{"compound": "ordered MgGe0.5Si0.5O3", "space_group": "No. 146", "method": "GW (G0W0 from PBEsol)", "theoretical minimum vertical band gap [eV]": 6.983}
{"compound": "PbBaPI", "space_group": "No. 25", "system": "at 1.5 GPa", "method": "PBE", "unit-cell parameter a [Å]": 4.262, "b-axis lattice constant [Å]": 5.075, "c [Å]": 8.322, "ρ_calc [g/cm³]": 4.634, "average nearest-neighbor distance [Å]": 2.948, "shortest P–neighbor distance in the first coordination shell [Å]": 2.713}
{"compound": "PtPdFeMn", "space_group": "No. 25", "method": "PET-OMat-S (machine-learned potential)", "remark": "not the ground state", "ΔHf [eV per atom]": -0.2}
{"compound": "Al2Pt", "space_group": "No. 140", "method": "PET-OMat-S (machine-learned potential)", "isotropic shear modulus μ (Hill approximation) [GPa]": 31.48, "Hill-averaged Young's modulus [GPa]": 87.77, "elastic stiffness constant C11 [GPa]": 167.8, "elastic stiffness constant C12 [GPa]": 142.3, "elastic stiffness constant C13 [GPa]": 81.31, "elastic stiffness constant C33 [GPa]": 309.4}
{"compound": "ordered AsSbS1.5Te1.5", "space_group": "No. 12", "method": "r²SCAN+rVV10", "theoretical energy band gap [eV]": 0.3}
{"compound": "MnZnTe2", "space_group": "R-3m", "method": "PBE", "net magnetization [μB/atom]": 1.2}
{"compound": "InB3Al2N6", "space_group": "No. 156", "method": "PBE", "electron effective mass [m0]": 0.82}
{"compound": "Bi6GaIn5", "space_group": "No. 115", "system": "+1.5% isotropic strain within the (100) plane", "method": "PBEsol", "average volume per atom [Å^3/atom]": 29}
{"compound": "FeAsS", "space_group": "P21/c", "system": "+2% biaxial strain in the (100) plane, other dimensions held", "method": "PBEsol", "remark": "doubtful", "strain-induced change in total energy [meV per atom]": 14.44}
{"compound": "Zr2Si3C4Ge", "space_group": "P3m1", "method": "rev-vdW-DF2", "ρ_calc [g/cm³]": 4.673, "average nearest-neighbor distance [Å]": 2.038, "unit-cell parameter a [Å]": 3.171, "c [Å]": 15.81, "average Zr-site bond length (first coordination sphere) [Å]": 2.122}
{"compound": "GeSSe", "space_group": "No. 156", "method": "r²SCAN+D3(BJ)", "ΔHf [eV per atom]": -0.2}
{"compound": "Fe6CoNi", "space_group": "Amm2", "system": "+1% biaxial strain in the (001) plane", "method": "PBEsol", "maximum first-shell bond length around nickel [Å]": 2.461, "relative change in the (001) interplanar spacing [%]": -0.743}
{"compound": "Hf2SSe2Te", "space_group": "P3m1", "system": "P3m1 order with 30% unlike pairs", "method": "PBEsol", "remark": "doubtful: it includes the strain energy of another functional's geometry", "configurational energy relative to the ordered P3m1 structure containing 20% unlike pairs [meV per atom]": -2.319}
{"compound": "zinc-blende Si0.5Ge0.5", "space_group": "No. 216", "system": "+1% isotropic strain within the (001) plane", "method": "PBEsol", "average volume per atom [Å^3/atom]": 21}
{"compound": "CuCrHfSe4", "space_group": "P2/m", "system": "+2% uniaxial strain along [001]", "method": "SCAN", "net magnetization [μB/atom]": 0.4}
{"compound": "WMoSe4", "space_group": "P-6m2", "system": "-1.2% biaxial strain in the (0001) plane", "observed": "unstrained WMoSe4 (alloy, P63/mmc): smallest direct gap = 1.6 eV (80 K, reflectance)", "method": "PBE+D3(BJ)", "theoretical minimum vertical band gap [eV]": 1.456}